DFT results

Crystal; Space group; System; observed; Method; Remark; Result
ZrSiGe2; P-4m2; -; -; r2SCAN meta-GGA; -; atomic volume 25.1 Å³/atom
PbTiCl6; Pmma; -; -; rVV10; -; ΔH_f -1.33 eV per atom
WMoO6; P21; biaxial ε_∥ = +1.6%, (001) plane; -; DFT (PBEsol); -; softest optical mode frequency at q = 0 (negative if unstable) 37.44 1/cm
sulvanite-type Cu3TaSe4; P-43m; +2.4% uniaxial strain along [111], other dimensions held; -; r2SCAN meta-GGA; -; CBM effective mass 1.07 m_0
cubic BSb; -; -; -; LDA (VWN); -; harmonic average of the effective mass of holes over crystal directions 0.206 m_0
Sn2Ge3SiN8; Pm; -; -; PET-MAD-S 1.6 (machine-learned potential); -; softest optical mode frequency at q = 0 (negative if unstable) 70.58 1/cm
ThGe2; I41/amd; biaxial ε_∥ = -2.25%, (001) plane; -; r2SCAN meta-GGA; -; (001) out-of-plane strain 2.808 %
SrPbSn2O6; I-42m; -; -; WC; doubtful: it includes the strain energy of another functional's geometry; ΔH_f -1.96 eV per atom
GaP; -; sheet; -; DFT (PBE); -; valence band maximum below the vacuum level 5.33 eV
In3AlAs2Bi2; Cm; -; -; PET-OMat-S (machine-learned potential); -; atomic volume 32.9 Å³/atom
Ca2Mg2OF6; Pmmn; biaxial ε_∥ = -2%, (001) plane; -; DFT (PBEsol); -; "lattice parameter a 6.879 Å; b lattice parameter 7.292 Å; cell parameter along the c axis 5.269 Å; ρ_calc 3.251 g/cc; average nearest-neighbor distance 2.065 Å; d_min(O–first shell) 1.978 Å"
wurtzite MgTe; -; under uniaxial strain of +0.8% in the [0001] direction; unstrained MgTe (P63mc): volume = 33.00 Å³/atom (diffraction); DFT (PBE); -; atomic volume 34.6 Å³/atom
YGaGe; P-62m; -; -; DFT (PBEsol); -; ΔH_f -0.59 eV per atom
diamond (C); -; -; smallest direct gap = 7.4 eV (diamond, single crystal, 300 K, type IIa, optical); DFT (PBEsol); -; calculated smallest direct gap 5.567 eV
WMo; Cmmm; -; -; r2SCAN meta-GGA; -; "ρ_calc 14.67 g/cc; average nearest-neighbor distance 2.739 Å; lattice parameter a 3.164 Å; b lattice parameter 4.478 Å; cell parameter along the c axis 4.471 Å; shortest interatomic distance involving W 2.739 Å"
Sn3SiO8; Cmmm; external pressure of 20 GPa; -; rigid-ion Morse (force field); -; atomic volume 10.2 Å³/atom
Bi3SbTe6; R3m; -; -; GFN1-xTB (tight binding); -; atomic volume 30.2 Å³/atom
K2TaNbO6; P4mm; under biaxial strain of +1.6% in the (001) plane, other dimensions fixed; -; DFT (PBE); -; "strain energy 8.530 meV/atom; average in-plane stress (tensile positive) 6.568 GPa"
SrGeO3; R32; external pressure of 20 GPa; -; DFT-LDA; -; harmonic average of the effective mass of holes over crystal directions 1.984 m_0
NiO2; R-3m; -1.2% biaxial strain in the (0001) plane; -; DFT-LDA; -; CBM effective mass 0.92 m_0
CaZn4Cu; Cmmm; biaxial ε_∥ = +1.5%, (001) plane; -; PET-MAD-S 1.6 (machine-learned potential); -; atomic volume 16.8 Å³/atom
In2Al2N3Sb; P3m1; -; -; r²SCAN+D4; -; DOS near E_F (about ±0.2 eV) 0.121 states/eV per atom
TiSi2O6; C222; under uniaxial strain of -1.6% in the [010] direction; -; HSEsol; -; calculated band-gap energy 5.88 eV
Zr3GeO8; I-42m; under uniaxial strain of +2% in the [110] direction; -; DFT (PBE); -; mean lateral strain ε_lat -0.613 %